Crystal & Space group & Case & expt. & Method & Remark & Result \\
\hline
Pd & - & - & a = 3.889 Å (ccp), density = 12 g/cm³ (at STP) & PBE & - & lattice parameter a 3.941 Å; ρ 11.55 g/cm³; average nearest-neighbor distance 2.787 Å; average distance from Pd to its 12 nearest neighbors 2.787 Å \\
ScInGaN3 & Imm2 & - & - & PET-MAD-S 1.6+D3(BJ) (machine-learned potential) & - & frequency of the highest optical mode at Γ in the computed cell 604.0 cm^-1 \\
Pb$_4$GeCSn$_2$ & No. 115 & 3/3 superlattice & - & LDA & - & formation energy from the elements 0.65 eV per atom \\
ordered Hf$_{0.5}$Zr$_{0.5}$S$_{0.5}$Se$_{0.5}$Te & No. 156 & 1/1 superlattice & - & PBE & - & calculated band gap 0.00 eV \\
ordered Mg$_{0.5}$Zn$_{0.5}$SiO$_3$ & No. 8 & 1/1 superlattice & - & rigid-ion Morse (force field) & doubtful: it relaxed to a cell whose proportions differ from the given one's by over 8% & frequency of the highest optical mode at Γ in the computed cell 967.9 cm^-1 \\
Cu$_3$Ni$_2$Ir & No. 156 & - & - & AM05 & - & net magnetization 0.21 μ_B/atom \\
Ca2SrMgSi2 & Pmc21 & 1 + 1 superlattice & - & LDA & doubtful: the gap is so narrow that the bands may be inverted & CBM effective mass 0.67 m₀ \\
SnHfH$_4$ & No. 166 & - & - & r²SCAN & - & formation energy from the elements 0.06 eV per atom \\
GaBP$_2$ & No. 156 & - & - & PBEsol & doubtful: the gap is so narrow that the bands may be inverted & CBM effective mass 0.32 m₀ \\
FeBr2 & - & sheet & - & rev-vdW-DF2 & - & net magnetization 1.33 μ_B/atom \\
NiPtFeMn & No. 99 & - & - & SevenNet-l3i5 (machine-learned potential) & - & formation energy from the elements -0.10 eV per atom \\
ZrSSe & - & free-standing 2D crystal, two monolayers stacked with a 180° twist, selenium above sulfur & - & PBE+D3(BJ) & - & calculated minimum direct energy gap 1.129 eV \\
ordered Hf$_{0.5}$Zr$_{0.5}$N & No. 187 & - & - & LDA (VWN) & - & density of electronic states g(E) within roughly 0.4 eV on either side of the Fermi level 0.250 states/eV per atom \\
ScHfN$_2$ & No. 123 & 1/1 superlattice & - & rev-vdW-DF2 & - & bulk modulus B 249 GPa \\
omeiite (OsAs2) & Pnnm & - & - & PBEsol & doubtful & static ε$_r$ 33.4 \\
ordered LiBr$_{0.5}$Cl$_{0.5}$ & No. 166 & 4/4 superlattice & - & revPBE+D3(BJ) & - & calculated band gap 5.47 eV \\
ordered Mo$_{0.5}$W$_{0.5}$STe & No. 156 & 2/2 superlattice & - & PBE+D3(BJ) & - & ρ 8.152 g/cm³; average nearest-neighbor distance 2.519 Å; lattice parameter a 3.318 Å; c-axis lattice parameter 25.60 Å; average distance from W to its 6 nearest neighbors 2.572 Å; average distance from Mo to its 6 nearest neighbors 2.565 Å \\
WTaSe$_4$ & No. 187 & - & - & rev-vdW-DF2 & - & formation energy from the elements -0.67 eV per atom \\
CoMnFe$_2$B$_4$ & No. 6 & 1/1 superlattice & - & TPSS & - & net magnetization 0.56 μ_B/atom \\
Cd2MgZnTe4 & P2221 & 2 + 2 superlattice & - & PET-OMat-S (machine-learned potential) & - & formation energy from the elements -0.57 eV per atom \\
Pd2BiSn & P-6m2 & - & - & r²SCAN & - & calculated band gap 0.00 eV \\
GaAlNP & No. 6 & 2/2 superlattice & - & MACE-MPA-0 (machine-learned potential) & - & formation energy from the elements -0.51 eV per atom \\
ordered Ta$_{0.5}$Nb$_{0.5}$WS$_2$Se$_2$ & No. 6 & 2/2 superlattice & - & r²SCAN+D3(BJ) & - & average distance from Ta to its 6 nearest neighbors 2.510 Å; average distance from Nb to its 6 nearest neighbors 2.515 Å \\
TiCl4 & P2/c & - & TiCl4 (P21/c): volume = 29.62 Å³/atom (150 K, diffraction) & LDA & - & cell volume per atom 22.3 Å³/atom \\